Cu6MnHfSb6F42 in P-1; r2SCAN; ρ 4.44 g/cm3; E_compound − E_competing phases 54 meV atom⁻¹; cohesive energy E_c 3.91 eV/atom; electronic density of states at the Fermi level N(E_F) 0.30 per eV per atom
Cu4MgBeSi2Te8 in P-4; r2SCAN+rVV10; shear modulus of elasticity 26 GPa; Young's modulus 69 GPa
sodium zinc orthosilicate (Na2ZnSiO4) in Pc, (010) slab; r2SCAN (remark: on (010), C next to Zn, H to O); DFT-r2SCAN energy of side-by-side CH4 dissociation products 0.35 eV
AsCo2O6Ta in P-3; r2SCAN+U+rVV10; atomic volume 12.1 Å³/atom
HNa5O3 in Cmc2_1; r2SCAN+rVV10; low-frequency dielectric constant 5.9
C6Ga3Hf10InSb in P3m1; PBEsol; ρ 11.43 g/cm3; E_compound − E_competing phases 25 meV atom⁻¹; electronic density of states at the Fermi level N(E_F) 0.29 per eV per atom
CrNiO2 in P2_1/m, (11-1) slab; r2SCAN; WF 4.28 eV
CdSeS in Pca21; r2SCAN; hydrogenic acceptor binding energy 47.4 meV; effective acceptor Bohr radius a_A 10.3 Å; hydrogenic donor ionization energy E_D 40.7 meV; hydrogenic donor radius 12.4 Å; effective static dielectric constant seen by a point charge 14.4
Cs6F7O11SbTe5 in P1; derived from HSE06, and from the study of self-trapping (r2SCAN+rVV10, with the carrier's self-interaction removed), with any spin-orbit correction; calculated band gap (including any spin-orbit correction) minus the self-trapped hole level depth 1.59 eV
CePt12 in I4/mmm; PBEsol; magnetic moment 0.00 μB/atom
Pb6La2HfSn2Te13 in P-1; r2SCAN+rVV10; shear modulus of elasticity 19 GPa; Young's modulus 47 GPa
IrScZn in Cmcm, (001) slab; r2SCAN; surface energy γ 1.59 J m⁻²
ordered Mg0.25Zn2.75Pt in P4/mmm; r2SCAN; atomic volume 14.1 Å³/atom
RhTa in Pmma; r2SCAN; RMS Fermi velocity v_F,rms 5.13 10⁵ m/s; plasma frequency for light polarized along a 5.01 eV; ħω_p,b 6.71 eV; c-axis plasma energy ħω_p 5.86 eV
Ge7Hf6Se7 in P2/c; r2SCAN+rVV10; magnetic moment 0.00 μB/atom
chalcopyrite magnesium silicon arsenide; HSE06; calculated E_gap 1.78 eV; vs experimental value: optical gap 1.83 eV (at an unstated temperature)
LaNaSe2 in I4_1/amd, As_Se defect; r2SCAN+rVV10, against HSE06's band edges; depth of the deepest CTL from the closest band edge 1.22 eV; donor ionization energy ΔE_D from the conduction band edge 2.10 eV; dopant acceptor level above the VBM 1.22 eV
orthorhombic palladium disulfide in Pbca, (001) slab; r2SCAN; valence band maximum below the vacuum level 5.20 eV
Mg3In2Si3O12 in P21/c; HSE06; calculated E_gap 5.31 eV
TaZnGa2 in P4/mmm; r2SCAN; shear modulus of elasticity 55 GPa; Young's modulus 145 GPa
Co2GaO6 in P4_2/mnm; r2SCAN; magnetic moment 0.33 μB/atom
Li2S16Si4V7 in P1; r2SCAN+rVV10; E_f -1.12 eV/atom
GeO6Si2 in Pnma; r2SCAN+rVV10; conduction-band density of states effective mass 0.56 m_e; hole DOS mass 1.77 m_e; closest approach in energy of the next band to the lowest conduction band in the vicinity of the CBM 0.00 eV; minimum directional electron effective mass 0.39 m_e; effective electron mass m_n* in the direction of largest mass 0.91 m_e; energy of the lowest opposite-spin conduction state above the conduction band minimum 0.00 eV
ordered Rb0.5K0.5TlTe2 in I422; HSE06; calculated E_g^dir 1.08 eV; calculated band gap including spin-orbit coupling 0.49 eV
TiO2 in C2/m; r2SCAN+U; ρ 3.75 g/cm3; E_compound − E_competing phases 25 meV atom⁻¹; vs experimental value: TiO2 (rutile, P42/mnm): density 4.245 g/cm³
Cu2TiO3 in P4/mmm; HSE06; magnetic moment 0.00 μB/atom
In2O19Zn16 in Immm; r2SCAN; shear modulus of elasticity 45 GPa; Young's modulus 122 GPa
Au3Y in I4/mmm; a learned potential, on a structure that the potential relaxed and DFT didn't; MLIP-relaxed volume (no DFT relaxation) 19.08 Å³/atom; MLIP formation energy (MLIP-relaxed structure, no DFT relaxation) -0.658 eV/atom; ΔE_MLIP vs. competing phases (MLIP-relaxed, not DFT-relaxed) 45 meV atom⁻¹
Hf16Li8N21 in C2/m; r2SCAN; ρ 10.88 g/cm3; E_compound − E_competing phases 18 meV atom⁻¹; cohesive energy E_c 6.47 eV/atom; electronic density of states at the Fermi level N(E_F) 0.17 per eV per atom
Au4CuF47P8Sb4 in P1; HSE06+D3; calculated E_g^dir 3.49 eV; calculated band gap including spin-orbit coupling 3.32 eV; ρ 4.04 g/cm3; E_compound − E_competing phases 166 meV atom⁻¹
GaIrMg in Pnma, (100) slab; r2SCAN; E_ad (intact CH4, r2SCAN) -0.10 eV
CoTa in C2; r2SCAN; atomic volume 14.1 Å³/atom